First-principles data

ordered In0.4Ga0.6As0.2Sb0.8(11-20) (space group R3m, no. 160) (6.6 Å thick film) was studied in SOGGA, where its electron affinity (EA) equals 4.49 eV.

Experiment gives MnPt3 (Pm-3m) a saturation moment per atom of 1.01 μB. Within LDA (VWN), L12 MnPt3 is found to have a net magnetic moment μ of 1.03 μ_B/atom.

Within DFT-r2SCAN, Sr substituting for Ba in Ba3Nb4O12 (space group Im-3m) (1 in 6) is found to have an a of 8.086 Å, an average distance from the dopant site to its 12 nearest neighbors of 2.812 Å and a change in cell volume per atom of -0.639 %.

Au4InSnSb2(100) (space group I4/mmm, no. 139) (5.6 Å thick film) was studied in DFT-r2SCAN, where its work function Φ equals 4.44 eV.

Sc2SnO2(100) (space group I4/mmm, no. 139) (5.3 Å thick film) was studied in MACE-MPA-0 (machine-learned potential), where its surface energy per unit area equals 0.81 J/m2.

ordered In0.25Al0.75P0.25As0.75(11-20) (space group P3m1, no. 156) (10.1 Å thick film) was studied in DFT-r2SCAN, where its surface energy per unit area equals 0.67 J/m2.

Within DFT-r2SCAN, the (110) surface of Zr5TiZn4 (space group P4/mmm) (9.2 Å film) is found to have a surface energy per unit area of 1.73 J/m2.

Within BLYP, a zirconium substitutional on strontium (Zr_Sr) (site 1 of 2) in Sr2IrZn (space group R3m, no. 160) (1/14 substitution) is found to have a density of electronic states g(E) within roughly 0.4 eV on either side of the Fermi level of 0.583 states/eV per atom.